Calculated properties

Task: estimate the PBEsol result for ZnCu3S4 [P-43m].
Answer: near-Fermi-level density of states (DOS, window half-width ≈ 0.2 eV) 0.651 states/eV per atom

Task: estimate the MACE-MPA-0 (machine-learned potential) result for Ta2GaScO8 [Cm].
Answer: G_VRH 55.96 GPa, E_Hill 150.3 GPa, Voigt-Reuss-Hill Poisson ratio ν_VRH 0.343, v_L (polycrystal) 6.144 km/s, v_t (polycrystal) 3.004 km/s and Debye temperature Θ_D from the average sound velocity 422.0 K

Task: estimate the HSE06 result for Pd8Mn [I4/mmm] (↑↓↑↓ spin stacking of (110) planes).
Answer: volume 15 Å³ per atom

Q: What does PBEsol give for AgInTe2 [I-42d] (remark: doubtful: the gap is so narrow that the bands may be crossed or inverted)?
A: The calculated energy gap is 0.1 eV.
Experimentally, AgInTe2 (I-42d) has a band gap of 0.96 eV.

Task: estimate the HSE06+D3 result for thiourea (thiocarbamide) phase VI (P = 1 GPa).
Answer: calculated smallest direct gap 4.555 eV and directionally averaged hole effective mass (harmonic mean) 1.879 m0

Task: estimate the HSE06+BSE result for Be2BaNa2F8 [R-3m] (at the lattice parameters of Na2SrBe2F8).
Answer: binding energy E_b of the lowest-energy direct exciton 1.475 eV, excitation energy of the lowest-lying bright excitonic state 7.944 eV and refractive index at λ = 589 nm from the Bethe–Salpeter equation 1.489

Q: What does rVV10 give for C10H12O8 [P-1] (at 4.5 GPa) (remark: without LO-TO splitting)?
A: The maximum zone-center phonon frequency (no LO-TO splitting) is 3165 cm^-1.

Q: What does r2SCAN give for Al2Hg2MgCa [P-3m1]?
A: The theoretical density is 6.602 g/cm^3, the average nearest-neighbor distance ⟨d_NN⟩ is 2.821 Å, the a-axis lattice constant is 4.569 Å, the c-axis length is 7.227 Å and the mean distance between the mercury site and the 3 closest atoms is 2.639 Å.